Computed values

Task: estimate the HSE06 hybrid DFT result for Lu4Te5S [Pm].
Answer: heat of formation -1.7 eV per atom

Task: estimate the HSE06 hybrid DFT result for ZrRuFeSn [F-43m].
Answer: heat of formation -0.3 eV per atom

Task: estimate the r2SCAN meta-GGA result for ZrAl2Si [I4/mmm].
Answer: lattice parameter a 3.840 Å, length of lattice vector c 9.033 Å, crystal density 4.321 g/cc and mean NN distance 2.715 Å

Task: estimate the HSE06 hybrid DFT result for HfZrAg [P4/nmm].
Answer: electronic density of states near the Fermi level (within about 0.2 eV) 0.619 states/eV per atom

Q: What does RS-DDH give for AlNH2 [Cm] (on the lattice of GaNH2)?
A: The theoretical energy gap is 6.8 eV.

Task: estimate the AM05 result for Mg3AuAg2 [P4/mmm].
Answer: electronic density of states near the Fermi level (within about 0.2 eV) 0.289 states/eV per atom

Task: estimate the r2SCAN meta-GGA result for NiSc [Cmcm].
Answer: volume 16 Å^3/atom
When NiSc (Pm-3m) is measured, the volume is 15.94 Å³/atom (diffraction).

Task: estimate the r2SCAN meta-GGA result for GeSi3 [Cc] (+3% uniaxial strain along [100]).
Answer: volume 19 Å^3/atom

Q: What does r2SCAN meta-GGA give for Li2MgZnH6 [R3]?
A: The volume is 9 Å^3/atom.

Task: estimate the r2SCAN meta-GGA result for CaSnSSe [Pmm2] (remark: doubtful: the gap is so narrow that the bands may be inverted).
Answer: electron effective mass 0.20 m0

Q: What does r2SCAN+D3(BJ) give for W3SnS7Se [P3m1]?
A: The lowest q = 0 optical phonon frequency ν_opt (minus sign if imaginary) is 14.60 cm^-1.

Task: estimate the PET-OMAD-S (machine-learned potential) result for B2 RuAl [Pm-3m] (-1.2% uniaxial strain along [001]).
Answer: volume 13 Å^3/atom
Experiment gives unstrained RuAl (Pm-3m) a volume of 13.39 Å³/atom (diffraction).

Q: What does DFT (PBEsol) give for InAsO4 [Cmmm]?
A: The volume is 11 Å^3/atom.

Q: What does r2SCAN meta-GGA give for Sr2InTaO6 [C2/m]?
A: The theoretical lowest direct bandgap is 4.622 eV.
Measurements on Sr2InTaO6 (P21/c) find a band gap of 3.84 eV (powder, diffuse reflectance).

Q: What does optPBE-vdW give for MgAuIn [F-43m]?
A: The bulk elastic modulus is 61 GPa.

Task: estimate the r2SCAN50 result for LiHfNO [P-6m2].
Answer: theoretical energy gap 5.8 eV

Q: What does PBEsol+SOC give for CaNiCu2 [R3m]?
A: The electronic density of states near the Fermi level (within about 0.2 eV) is 0.457 states/eV per atom and the mean magnitude of the group velocity on the Fermi surface is 5.526 10⁵ m/s.

Task: estimate the HSE06 hybrid DFT result for BaSnS3 [C2/m].
Answer: theoretical lowest direct bandgap 1.673 eV

Q: What does r2SCAN+D3(BJ) give for Cs2RbAlCl6 [Fm-3m]?
A: The static εr is 7.

Task: estimate the GW (G0W0 from HSE06) result for Cu3TaS3Te [R3m] (+1.12% shear strain between [0001] and [1-100]).
Answer: theoretical energy gap 2.8 eV

Task: estimate the r2SCAN meta-GGA result for AlSiP [R3m].
Answer: volume 20 Å^3/atom

Q: What does SG4 give for Mg3CdTe4 [P-4m2]?
A: The volume is 33 Å^3/atom.

Task: estimate the PET-OMat-S (machine-learned potential) result for La2Ni2GeSi [P-6m2].
Answer: volume 21 Å^3/atom

Q: What does SevenNet-l3i5 (machine-learned potential) give for K2BaSrSb2 [P-4m2]?
A: The second-order elastic constant C44 is 5.48 GPa, the Poisson's ratio (Hill) is 0.332, the longitudinal wave velocity of the polycrystalline aggregate is 2.866 km/s, the shear sound speed (polycrystalline) is 1.436 km/s and the θD from the mean sound velocity is 133.8 K.

Task: estimate the PET-MAD-S 1.6 (machine-learned potential) result for Rb2LaScS4 [P-3m1].
Answer: modulus of rigidity (Hill average) 26.46 GPa, E_Hill 66.07 GPa, second-order elastic constant C11 81.12 GPa, second-order elastic constant C12 27.68 GPa, second-order elastic constant C13 23.86 GPa and second-order elastic constant C33 81.20 GPa

Q: What does DFT (PBEsol) give for ZnSiPSb [Cc] (-1.5% biaxial strain in the (001) plane) (remark: doubtful)?
A: The orientationally averaged electronic relative permittivity εr,∞ is 14.36 and the directionally averaged long-wavelength refractive index is 3.789.

Q: What does DFT (PBEsol) give for HfSn2PtS8 [C2/m]?
A: The volume is 22 Å^3/atom.

Q: What does MACE-MPA-0 (machine-learned potential) give for Ba2AlO3Cl [P4/nmm]?
A: The second-order elastic constant C44 is 30.38 GPa, the Poisson's ratio (Hill) is 0.243, the longitudinal wave velocity of the polycrystalline aggregate is 4.407 km/s, the shear sound speed (polycrystalline) is 2.568 km/s and the θD from the mean sound velocity is 324.2 K.

Q: What does DFT (PBEsol) give for KRbH2I4 [I422]?
A: The bulk elastic modulus is 10 GPa.

Q: What does HSE06+BSE give for SrTiCl6 [R-3m]?
A: The binding energy of the first direct exciton is 2.442 eV and the EX (lowest bright state) is 1.850 eV.

Q: What does DFT-LDA give for SnPbGe3Si3 [Pm]?
A: The modulus of rigidity (Hill average) is 45.52 GPa, the E_Hill is 111.7 GPa, the maximum zone-centre vibrational frequency of the computational cell is 371.0 cm^-1, the Poisson's ratio (Hill) is 0.226, the longitudinal wave velocity of the polycrystalline aggregate is 4.852 km/s and the shear sound speed (polycrystalline) is 2.886 km/s.

Task: estimate the PET-OMAD-S (machine-learned potential) result for In2AlP2As [P-3m1].
Answer: modulus of rigidity (Hill average) 37.48 GPa, E_Hill 97.25 GPa, second-order elastic constant C11 130.9 GPa, second-order elastic constant C12 51.82 GPa, second-order elastic constant C13 57.28 GPa and second-order elastic constant C33 125.6 GPa